First-principles data

Compound	Space group	System	experimental value	Functional	Calculated bandgap [eV]
Li4Ba3Sb4	Immm	-	-	HSE	0.1
Cs2SnGeBr6	Pm	-	Cs2SnGeBr6 (alloy, Pm-3m): band gap 1.9 eV (diffuse reflectance)	HSE	1.0
MnFeCo4Sn2	P4/mmm	-	-	r²SCAN	0.0
Na2MgSc2S5	R3m	-	-	r²SCAN+rVV10	1.5
Re<sub>2</sub>NiBe<sub>2</sub>Si	Cmcm	non-spin-polarized	-	r²SCAN	0.0
Rb2NbVH6	P-3m1, No. 164	-	-	HSE	2.5
BaCd<sub>2</sub>(PO<sub>4</sub>)<sub>2</sub>	R-3	-	-	HSE	4.5
CoSnWO<sub>6</sub>	P4<sub>2</sub>nm	-	-	r²SCAN+U	2.1